Simulation summary

formula & symmetry & case & method & result & expt. \\
\hline
Ta2W2S5Se3 & P3m1 & neutral Ta-on-W antisite (site 1 of 2), 36-atom cell & DFT-LDA & electronic DOS in a window of about ±0.4 eV centered on the Fermi energy 0.446 states/eV per atom & - \\
SrRuO3 & R-3c & - & BEEF-vdW & electronic DOS in a window of about ±0.4 eV centered on the Fermi energy 0.422 states/eV per atom; near-E$_{F}$ spin polarization -38.08 %; maximum local spin moment 1.393 μB & SrRuO3 (Pnma): ordered moment = 1.4 μB (for Ru, at a low temperature, by neutron diffraction, on a powder) \\
rock-salt zirconium carbide & - & Sc replacing Zr, 1 out of 16 & OFR2 & electronic DOS in a window of about ±0.4 eV centered on the Fermi energy 0.171 states/eV per atom & - \\
Pd-Al compound Pd$_{5}$Al$_{3}$ & P6$_{3}$/mcm & neutral Pd-site vacancy (8-fold site), supercell size: 32 atoms & GGA-PBEsol & electronic DOS in a window of about ±0.4 eV centered on the Fermi energy 0.354 states/eV per atom & - \\
Cs$_{2}$MgPbAsP & Pmm2 & - & r²SCAN & electronic DOS in a window of about ±0.4 eV centered on the Fermi energy 0.195 states/eV per atom; formation energy referenced to the P$\bar{4}$m2 phases of Cs$_{2}$MgPbP$_{2}$ and Cs$_{2}$MgPbAs$_{2}$ 0.237 meV atom⁻¹ & - \\
ordered GaP$_{0.25}$Sb$_{0.75}$ & Cm & - & GGA-PBEsol & electronic DOS in a window of about ±0.4 eV centered on the Fermi energy 0.057 states/eV per atom & - \\
calcium scandium silver germanide (Ca$_{2}$ScAg$_{4}$Ge$_{3}$) & P$\bar{4}$m2 & - & HSE & electronic DOS in a window of about ±0.4 eV centered on the Fermi energy 0.344 states/eV per atom & - \\
Co4Ni4Cu5Ru & Pm & - & r²SCAN & electronic DOS in a window of about ±0.4 eV centered on the Fermi energy 0.826 states/eV per atom; near-E$_{F}$ spin polarization -55.62 %; maximum local spin moment 1.965 μB & - \\